Q: What does DFT-HSE06 give for HfAgCuRb<sub>2</sub>Te<sub>4</sub> in C222?
A: The calculated lowest direct band-gap energy E<sub>dir</sub> is 2.462 eV.

Task: estimate the DFT-r2SCAN result for GaAlHg<sub>2</sub>Ti<sub>2</sub>Hf<sub>2</sub> in Pmm2.
Answer: heat of formation -0.27 eV/atom

Task: estimate the DFT-PBEsol result for Na2LiMnH6 in P-3m1.
Answer: magnetic moment per atom 0.20 Bohr magnetons per atom

Q: What does DFT-r2SCAN give for α-Si<sub>3</sub>N<sub>4</sub> in P31c (shear strain of +3.6% between the [0001] and [11-20] directions)?
A: The calculated energy band gap is 5.24 eV.
Experimentally, unstrained Si3N4 (P31c) has an optical gap of 5.6 eV (powder, diffuse reflectance edge).

Task: estimate the PBEsol+D4 result for Zn<sub>5</sub>Be<sub>2</sub>S<sub>7</sub> in R3m.
Answer: electron effective mass m* 0.24 m_0

Q: What does r²SCAN+D3(BJ) give for SnHf<sub>2</sub>S<sub>5</sub>Te in P3m1 (biaxially strained by +4.5% in the (0001) plane)?
A: The relative change in the (0001) interplanar spacing is -2.562 %.

Q: What does DFT-PBEsol give for GaMnInCl<sub>6</sub> in P312 (spins antiparallel between neighbouring (0001) planes)?
A: The magnetic moment per atom is 0.00 Bohr magnetons per atom.

Task: estimate the HSE06+D3 result for α-As<sub>2</sub>Te<sub>3</sub> in C2/m (biaxially strained by -1.6% in the (100) plane).
Answer: average volume per atom 28.0 Å3/atom
Measurements on unstrained As2Te3 (C2/m) find a volume of 28.47 Å³/atom (diffraction).

Q: What does DFT-HSE06 give for TaPb<sub>2</sub>ScO<sub>6</sub> in P4/mmm (at 8 GPa)?
A: The calculated energy band gap is 3.06 eV.

Task: estimate the DFT-HSE06 result for InLiGeSe<sub>4</sub> in I-4.
Answer: average volume per atom 26.4 Å3/atom

Task: estimate the DFT-HSE06 result for A15 PtMo<sub>3</sub>.
Answer: electronic density of states near the Fermi level (within about 0.2 eV) 0.574 states/eV per atom

Task: estimate the DFT-PBEsol result for Sn<sub>3</sub>TiS<sub>7</sub>Se in R3m.
Answer: harmonic mean of the directional hole effective masses 0.789 m_0

Q: What does WC give for RhTi<sub>2</sub> in I4/mmm?
A: The calculated energy band gap is 0.00 eV.
Measurements on RhTi2 (phase not stated) find a band gap of 0 eV (a metal, no gap).

Q: What does DFT (LDA) give for TiZrSe<sub>3</sub>Te in Cm (at 3 GPa)?
A: The electronic density of states near the Fermi level (within about 0.2 eV) is 0.247 states/eV per atom.

Q: What does rVV10 give for MoZrTi<sub>2</sub>S<sub>8</sub> in P2/m (uniaxially strained by -2.25% along [100])?
A: The maximum distance from S to its first-shell neighbors is 2.540 angstrom and the mean lateral strain ε<sub>lat</sub> is 0.448 %.

Task: estimate the DD-r²SCANH result for InAl<sub>5</sub>P<sub>2</sub>As<sub>4</sub> in P3m1 (uniaxially strained by -1% along [1-100]).
Answer: calculated energy band gap 1.48 eV